DFT results

crystal & space group & case & method & remark & calculated band gap Eg [eV] & expt. \\
\hline
CsMnBiCl6(11-20) surface & No. 149 & film 3.4 angstroms in thickness & DFT-HSE06 & - & 3.44 & - \\
CuP2 & P21/c & (001) surface, 10.3 Å film & PBEsol+D3(BJ) & - & 0.00 & bulk CuP2 (P21/c): band gap = 1.51 eV (optical absorption edge at room temperature) \\
MoNi8(100) surface & No. 139 & film 7.4 angstroms in thickness & DFT-HSE06 & - & 0.00 & - \\
Mg2CuInS4 & I-42m & (100) surface, 14.0 Å film & DFT-PBEsol & - & 1.06 & - \\
KBiSeTe(11-20) surface & No. 160 & film 6.6 angstroms in thickness & DFT-HSE06 & - & 1.59 & - \\
Nb4ZnSi(101) surface & No. 124 & film 7.8 angstroms in thickness & DFT-r2SCAN & - & 0.00 & - \\
TiNbAu & P4/nmm & (100) surface, 8.3 Å film & DFT-HSE06 & - & 0.00 & - \\
ZrAgAl & - & (001) surface slab, ≈11-Å-thick layer, indices in the ordered crystal's lattice basis & DFT-r2SCAN & - & 0.00 & - \\
PdNb2Se2S4 & No. 12 & - & r2SCAN+D3(BJ) & - & 0.00 & - \\
rock-salt CaO & - & - & r2SCAN+rVV10 & - & 4.15 & band gap = 6.9 eV (direct, from optical data) \\
NaCuTiF6 & No. 149 & - & PBE0 & - & 3.44 & - \\
Tl2MnSnTe4(100) surface & No. 121 & film 4.2 angstroms in thickness & DFT-r2SCAN & not the ground state & 0.67 & - \\
Zr2NiCu(001) surface & No. 11 & film 17.8 angstroms in thickness & vdW-DF3-opt1 & - & 0.00 & - \\
BaCoO3 & Cmcm & (100) surface, 8.5 Å film & DFT-HSE06 & doubtful & 1.56 & - \\
WGe2(101) surface & No. 139 & film 9.2 angstroms in thickness & r2SCAN+SOC & - & 0.00 & - \\
RbKSr2Bi2 & No. 99 & - & r2SCAN+rVV10 & - & 1.02 & - \\
CsTlZn2Sb2 & P-3m1 & (11-20) surface, 11.3 Å film & DFT-PBEsol & - & 0.30 & - \\
CsH2N & P21/m & (110) surface, 9.6 Å film & DFT (LDA) & - & 1.93 & - \\
CdSn2O2Br2 & No. 12 & nanosheet, layer number N = 1 & HSE12s & - & 3.31 & - \\
AuAg4 & - & (001) film, about 10 Å thick ({100} on the underlying cubic axes) & DFT (LDA) & - & 0.00 & - \\
GeSbTe3 & No. 12 & - & DFT-HSE06 & - & 0.00 & - \\
MnIr3Al2(10-10) surface & No. 164 & film 11.0 angstroms in thickness & DFT-HSE06 & - & 0.00 & - \\
CoPt4Ni4 & I4/mmm & - & HISS & - & 0.00 & - \\
Ru2CoNi(11-20) surface & No. 187 & film 5.2 angstroms in thickness & DFT-PBEsol & - & 0.00 & - \\